r2SCAN+rVV10 run on BiAs3S6 in No. 11 (remark: has imaginary modes; without LO-TO splitting) finished: highest Γ-point phonon frequency = 374 cm^-1
r2SCAN meta-GGA run on InZr2(PO4)3 in No. 167 (remark: without LO-TO splitting) finished: highest Γ-point phonon frequency = 1213 cm^-1
r2SCAN meta-GGA run on ErCuS2 in No. 62 (remark: without LO-TO splitting) finished: highest Γ-point phonon frequency = 371 cm^-1
r2SCAN+rVV10 run on Na4P2Se6 in No. 64 (remark: has imaginary modes; without LO-TO splitting) finished: highest Γ-point phonon frequency = 484 cm^-1
r2SCAN+rVV10 run on CdSnSbAs in No. 24 (remark: without LO-TO splitting) finished: highest Γ-point phonon frequency = 211 cm^-1
r2SCAN meta-GGA run on LaRhF6 in No. 148 (remark: has imaginary modes; without LO-TO splitting) finished: highest Γ-point phonon frequency = 576 cm^-1
r2SCAN+rVV10 run on Sr3AsP in No. 14 (remark: without LO-TO splitting) finished: highest Γ-point phonon frequency = 263 cm^-1
r2SCAN+U run on nickel(II) orthosilicate (Ni2SiO4) in No. 62 (remark: without LO-TO splitting) finished: highest Γ-point phonon frequency = 962 cm^-1 [experiment: Ni2SiO4 (Fd-3m): highest zone-centre phonon = 848 cm⁻¹ (Raman)]
PBEsol+U run on GeVO4 in No. 65 (remark: without LO-TO splitting) finished: highest Γ-point phonon frequency = 800 cm^-1
r2SCAN meta-GGA run on BaVTeO6 in No. 163 (remark: without LO-TO splitting) finished: highest Γ-point phonon frequency = 719 cm^-1
r2SCAN meta-GGA run on YCoAl2 in No. 63 (remark: without LO-TO splitting) finished: highest Γ-point phonon frequency = 355 cm^-1
r2SCAN+rVV10 run on Mg(ClO4)2·2H2O in C2/m (remark: has imaginary modes; without LO-TO splitting) finished: highest Γ-point phonon frequency = 3799 cm^-1